Sr2CuAg in P4/mmm was studied in HSE06, where its elastic Debye temperature equals 182.2 K.
AgGaS2 in Cc was studied in PET-OMAD-S (machine-learned potential) (remark: without LO-TO splitting), where its highest zone-center phonon frequency equals 349 cm-1. In experiments on AgGaS2 (I-42d), the highest zone-centre phonon is 368.3 cm⁻¹ (E(TO) mode).
Zn2Sn2AsSb3 in C2 was studied in r2SCAN+D3(BJ)+SOC, where its formation energy equals -0.1 eV/atom.
Within vdW-DF3-opt2, ScZrW₄ in F-43m, cubic is found to have a volume of 18 Å³/atom.
RbCdGaBr₆ in P312, trigonal was studied in PBEsol, where its lowest optical phonon at the zone centre (negative if imaginary) equals 31.73 cm⁻¹, its mean electronic relative permittivity equals 3.376, its long-wavelength refractive index (mean over directions) equals 1.837 and its birefringence (extraordinary less ordinary index) equals -0.203.
Within LDA, AgScGeS₄ in I-4, tetragonal (same cell size and shape as AgAlGeS₄) (remark: without LO-TO splitting) is found to have a highest zone-center phonon frequency of 405 cm-1.
Within PBEsol, ScAlTe₃ in P2₁/m, monoclinic (remark: doubtful) is found to have a hole mass (harmonic mean over directions) of 1.116 m_e.
Within PET-OMAD-S (machine-learned potential), AgPt₃ in Pmmm, orthorhombic is found to have a bulk modulus of 215 GPa.
Within PBEsol, Ag₂CuRu in P4mm, tetragonal is found to have a bulk modulus of 168 GPa.
Ti₃Cu₂ in I4/mmm, tetragonal (same cell size and shape as Zr₃Cu₂) was studied in LDA, where its density of states within about 0.2 eV of the Fermi level equals 1.380 states/eV per atom.
Ru₂N in Pnnm, orthorhombic (same cell size and shape as Ru₂C) was studied in HSE06, where its theoretical band gap equals 0.0 eV.
MgTa₂Se₆ in Imm2, orthorhombic was studied in MACE-MPA-0 (machine-learned potential), where its shear modulus (Hill average) equals 26.02 GPa, its Young's modulus (Hill average) equals 65.67 GPa, its Poisson's ratio (Hill average) equals 0.262, its longitudinal speed of sound in a polycrystal equals 3.555 km/s, its transverse speed of sound in a polycrystal equals 2.019 km/s and its elastic Debye temperature equals 229.0 K.